Computed values

compound & space group & system & observed & theory & volume [A^3/atom] \\
\hline
Mo$_3$Zn & Pm$\bar{3}$n & - & - & mBEEF & 15 \\
SnGe$_5$C$_2$ & R3m & +1.5% (0001) biaxial strain & - & GGA-PBEsol & 19 \\
Ag2GaBSe4 & I-4 & - & - & PET-OMAD-S (machine-learned potential) & 21 \\
YCuSe$_2$ & P2/m & - & - & BLYP & 25 \\
Ba$_2$Bi$_2$O$_5$ & Ima2 & - & - & HSE & 20 \\
Ti$_2$Se & P6$_3$/mmc & - & Ti2Se (Pnnm): volume 16.46 Å³/atom (diffraction) & GGA-PBEsol & 17 \\
Ca$_3$MgF$_8$ & Immm & - & - & TM & 15 \\
LiGeP & R3m & - & - & OFR2 & 18 \\
NaScOsH$_6$ & F$\bar{4}$3m & under 8 GPa & - & DFT-LDA & 8 \\
Mo$_2$TeSe$_3$ & C2/m & - & - & BEEF-vdW & 24 \\
A15 V$_3$Ge & - & - & volume 13.55 Å³/atom (diffraction) & r²SCAN+D3(BJ) & 13 \\
Si$_2$CGe & P3m1 & +2.4% (0001) biaxial strain & - & r²SCAN+SOC & 16 \\
barium orthostannate & Fddd & - & Ba2SnO4 (I4/mmm): volume 16.17 Å³/atom (diffraction) & r²SCANh & 20 \\
TiWTaC$_3$ & P3m1 & - & - & r²SCAN+rVV10 & 10 \\
YAg$_3$P & P4mm & - & - & r²SCAN & 20 \\
germanium dioxide & Pna2$_1$ & uniaxial strain ε = -1% along [100] & unstrained GeO2 (P42/mnm): volume 9.23 Å³/atom (diffraction) & DFT-LDA & 14 \\
LiTiIrSi & F$\bar{4}$3m & - & - & AM05 & 13 \\
Rb$_2$LiSb & Cmcm & - & - & HSEsol & 38 \\
Sn6SiO8 & F-43m & - & Sn6SiO8 (P63mc): volume 18.77 Å³/atom (diffraction) & GGA-PBEsol & 18 \\
TaSi & Pnma & - & - & OFR2 & 15 \\
Hf$_5$VPd$_4$ & Cmmm & - & - & GGA-PBEsol & 18 \\
TaRh2B4 & Immm & +0.75% uniaxial strain along [001] & - & HISS & 9 \\
Cu$_4$Si & I4/m & uniaxial strain ε = +2.25% along [001] & - & GGA-PBEsol & 12 \\
Au$_5$AgAl & P4/mmm & - & - & PET-OMAD-S (machine-learned potential) & 17 \\